Computed values

CdMnTe2 (Pm)
functional: r2SCAN
maximum site-projected spin moment: 4.382 μ_B

VWSSe3 (P3m1), +3% biaxial strain in the (0001) plane
functional: PBE
net magnetic moment μ: 0.15 Bohr magnetons per atom

VMoS4 (P21/c), at 5 GPa
functional: PBE
net magnetic moment μ: 0.53 Bohr magnetons per atom

AgAlTe2 (P3m1)
functional: WC
calculated band gap: 0.00 eV
lab value: AgAlTe2 (I-42d): band gap = 2.3 eV

AuAlC2O6 (R-3)
functional: MACE-MPA-0 (machine-learned potential)
remark: doubtful: it relaxed to a cell whose proportions differ from the given one's by over 8%
average volume per atom: 11.4 Å3/atom

Al4Se3S (P3m1)
functional: rSCAN
harmonic mean of the directional hole effective masses: 0.481 mₑ

Pb3HfNb2O9 (Cmmm), -1% biaxial strain in the (001) plane
functional: r2SCAN
longest Nb bond length in the first coordination shell: 2.053 angstrom
strain along the (001) plane normal: 0.673 %

MgPbO2 (P4mm)
functional: HSE06@PBE
calculated band gap: 2.68 eV

CoRu2Ni (Cm)
functional: PBEsol
net magnetic moment μ: 0.30 Bohr magnetons per atom

Ca2ZrTiO6 (I4/m)
functional: HSE06
calculated band gap: 4.52 eV

Ti2SnO6 (C222)
functional: PBEsol
average electron effective mass: 1.59 mₑ

CaZrMn4Si4 (C2/m)
functional: PBEsol
density of states within about 0.2 eV of the Fermi energy: 0.548 states/eV per atom
DOS spin polarization near E_F: 8.61 %
maximum site-projected spin moment: 1.890 μ_B